Computed values

[r2SCAN+U] iron trifluoride (Amm2, orthorhombic): E_form = -2.59 eV atom⁻¹ [observed: FeF3 (R-3c): formation enthalpy = -1042 kJ/mol (298 K)]
[DFT-HSE06] thallium copper indium selenide (TlCu2InSe4) (I-4, tetragonal): theoretical minimum direct band gap = 0.18 eV
[r2SCAN+rVV10] calcium magnesium nitride (Ca2MgN2) (I4/mmm, tetragonal): E_form = -0.84 eV atom⁻¹
[DFT-PBE] gadolinium niobium boride (Gd3Nb2B10) (P6/mmm, hexagonal): ρ = 7.78 g/cm3, E_coh per atom = 6.50 eV atom⁻¹, density of states at the Fermi level = 0.18 per eV per atom
[DFT-r2SCAN] LiAsO3 (R-3): volume = 16.6 Å^3/atom [observed: LiAsO3 (C2/c): volume = 11.80 Å³/atom (diffraction)]
[r2SCAN+rVV10] fluorite-type strontium chloride (Fm-3m, cubic): volume = 28.0 Å^3/atom [observed: volume = 28.23 Å³/atom (diffraction)]
[r2SCAN+rVV10] NbTeIBr2 (P2/c, monoclinic): E_form = -0.79 eV atom⁻¹
[DFT-PBE] defect chalcopyrite cadmium gallium selenide: E_form = -0.63 eV atom⁻¹
[DFT-r2SCAN] SrOsB (P4/nmm): net magnetic moment μ = 0.00 μB per atom
[DFT-PBEsol] zirconium hydride (Zr2H3) (Ia-3d, cubic): volume = 10.1 Å^3/atom
[r2SCAN+rVV10] BaLa2ThSe6 (Pmc21): E_form = -2.27 eV atom⁻¹
[DFT-r2SCAN] B33 HfNi, ISPIN = 1: volume = 16.0 Å^3/atom
[r2SCAN+rVV10] Cs2Mg(CO3)2 (R-3m): ρ = 4.16 g/cm3, energy above the convex hull of competing phases = 48 meV atom⁻¹, E_coh per atom = 5.30 eV atom⁻¹
[r2SCAN+U] Rb2UCl4F2 (C2/m): ρ = 3.69 g/cm3
[r2SCAN+rVV10] TiCl2F (P42/mmc, tetragonal): volume = 20.2 Å^3/atom
[DFT-r2SCAN] lead palladium oxide (PbPdO4) (P2/m, monoclinic): E_form = -0.66 eV atom⁻¹